Al6AsN4P in P3m1 (at the lattice parameters of Ga6N4PAs) was studied in WC, where its calculated E_g equals 0.00 eV.

hafnium trisulfide in P2_1/m (under uniaxial strain of +4.5% in the [010] direction, other dimensions fixed) was studied in HSE06+D3, where its calculated E_g equals 2.17 eV. Experimentally, unstrained HfS3 (P21/m) has a band gap of 1.95 eV.

Cu2ZnSnS4 in I-42m was studied in HSE06, where its calculated E_g equals 1.20 eV.

Within LDA, cubic calcium metagermanate perovskite is found to have a calculated E_g of 1.19 eV.

CaP2Zn2 in P-3m1 (uniaxial strain ε = +3% along [11-20]) was studied in DD-PBE0, where its calculated E_g equals 1.02 eV.

Within GW (G₀W₀@r²SCAN), BeCd2Te6Zn3 in P3m1 is found to have a calculated E_g of 2.01 eV.

CNP2V4 in P-3m1 was studied in HSE12, where its calculated E_g equals 0.00 eV.

Al4GeO8 in C2/m (uniaxial strain ε = +2% along [100]) was studied in HSE06, where its calculated E_g equals 5.92 eV.

Within PBEsol, Br3CdClK2 in Cm is found to have a calculated E_g of 2.95 eV.

PbGe3Si in Imm2 (+3% uniaxial strain along [010]) was studied in r²SCAN+SOC, where its calculated E_g equals 0.00 eV.

Within TASK, AlAs2B in R3m (P = 20 GPa) is found to have a calculated E_g of 0.59 eV.

Within rVV10, CN3Nb2W2 in Pmm2 (at the lattice parameters of V2W2CN3) is found to have a calculated E_g of 0.00 eV.

Within HSE06, ordered CuZn0.5Cd0.5VO4 in C2/m is found to have a calculated E_g of 2.34 eV.

InO6ScZn3 in R3m (P = 8 GPa) was studied in HSE06, where its calculated E_g equals 3.21 eV.

Within r2SCAN, In7P2As5 in R3m is found to have a calculated E_g of 0.29 eV.

Within r2SCAN, cadmium oxide in R3m (remark: doubtful: the gap is so narrow that the bands may be crossed or inverted) is found to have a calculated E_g of 0.12 eV. Experimentally, CdO (Fm-3m) has an optical gap of 2.1 eV (mostly optical data, may exceed electronic gap).